First-principles data

Formula & Symmetry & Method & Remark & net spin moment [μB/atom] & experiment \\
\hline
β-MnS & F$\bar{4}$3m & OFR2 & in its own antiferromagnetic order & 0.00 & - \\
tetragonal CeIn$_5$Rh & P4/mmm & BLYP & - & 0.16 & - \\
triclinic Ce$_6$S$_{17}$Si$_4$ & P$\bar{1}$ & revPBE & - & 0.08 & - \\
TiOCl & Pmmn & r2SCANh & in its own antiferromagnetic order & 0.00 & - \\
TaFe2 & P63/mmc & DFT (r2SCAN) & - & 1.44 & - \\
trigonal EuMg$_2$Sb$_2$ & P$\bar{3}$m1 & revPBE+D3 & - & 1.40 & saturation moment per atom = 1.4 μB (trigonal CaAl2Si2-type, single crystal, in a saturating field, 1.8 K, isothermal magnetization up to 5.5 T) \\
hexagonal Ni$_{12}$P$_7$Yb$_2$ & P$\bar{6}$ & HSE06+D3 & - & 0.10 & - \\
NiO & Fm-3m & r2SCAN+D3 & D3 may have made this false; in its own antiferromagnetic order & 0.00 & - \\
orthorhombic PdTi martensite & - & hybrid DFT (HSE06) & in its own antiferromagnetic order & 0.00 & - \\
LiGdF4 & I41/a & r2SCAN+rVV10 & in its own antiferromagnetic order & 0.00 & - \\
B20 FeGe & P213 & vdW-DF-cx & - & 0.52 & saturation moment per atom = 0.5 μB (cubic B20) \\
NaV2O4 & C2/c & HSE06+D3 & - & 0.43 & - \\